Crystal  Space group  System  Functional  Theoretical VBM–CBM gap [eV]  measured
rock-salt SnS  Fm-3m  -  LDA (VWN)+SOC  0.2  SnS (orthorhombic distorted rocksalt): band gap 1.1 eV
MoSSe  P3m1  -  HSE06@PBE  1.0  MoSSe (P3m1): band gap 1.96 eV (film, 1 layer, 13 K, scanning tunnelling spectroscopy)
InMg4NbO8  I-4  -  r²SCAN  3.2  -
Ba2TiPbO6  Amm2  -4.5% uniaxial strain along [100], other dimensions held  PBEsol  1.3  -
MoAs  I41md  on the lattice of TaAs  PBEsol  0.0  -
ordered W0.5Mo0.5N  Imm2  -  TPSS  0.0  -
As3Ba2Br3Hf2  P-6m2  -  PBEsol  0.0  -
BaCa2Sb2  P-3m1  -  HSE06@PBE  1.7  -
t-hafnium oxide  -  -  GW (G₀W₀@PBE)  6.2  HfO2 (monoclinic, P21/c): band gap 6.0 eV (approximate)
CaGe2  P63mc  -  PBE+D3  0.0  -
In5P3As2  I-4m2  -  PBE+D3  0.2  In5P3As2 (alloy, F-43m): band gap 0.93 eV (film, 4 K, photoluminescence)
rutile germanium dioxide  P4_2/mnm  -  HSE06  3.2  band gap 4.68 eV (rutile)